HSE run on In₅P₂AsSb₂ (space group #119) finished: calculated Eg (direct) = 0.380 eV, hole eff. mass (directional harmonic avg.) = 0.078 m_e
HSE run on B₂NP (space group #156), +1% equibiaxial strain in (101̄0) finished: calculated Eg (direct) = 1.739 eV, elastic strain energy = 3.268 meV atom⁻¹, average in-plane normal stress (+ tensile, − compressive) = 6.021 GPa
GAM run on GeSi₅N₈ (space group #216), +0.8% [111] uniaxial strain finished: calculated Eg (direct) = 3.678 eV
r²SCAN run on Bi2Te2O7 (space group C2/m), +2% uniaxial strain along [100] finished: calculated Eg (direct) = 3.474 eV
HSE run on CsCdCl3 (space group P63/mmc) finished: calculated Eg (direct) = 5.098 eV; vs expt.: CsCdCl3 (hexagonal perovskite, P63/mmc): optical gap = 5.13 eV (nanostructure, diffuse reflectance UV-vis)
HSEsol run on Sc7AlN8 (space group I4/mmm) finished: calculated Eg (direct) = 0.981 eV
HSE run on Rb2NaGaI4 (space group P2/m), at 1 GPa finished: calculated Eg (direct) = 3.803 eV
DFT-LDA run on GaBiS₃ (space group #11) finished: calculated Eg (direct) = 1.531 eV
HSE run on Cd₃GeI₈ (space group #166), +0.5% equibiaxial strain in (0001) finished: calculated Eg (direct) = 3.147 eV
DD-RSH-CAM run on SrZn2F6 (space group P-31m), +2% uniaxial strain along [1-100], other dimensions held finished: calculated Eg (direct) = 11.85 eV
r2SCAN+SOC run on Na₂AgRbSeS (space group #44), with the lattice vectors of RbKNa₂SeS finished: calculated Eg (direct) = 0.947 eV
SCAN run on Cs2PtF6 (space group Fm-3m) finished: calculated Eg (direct) = 3.508 eV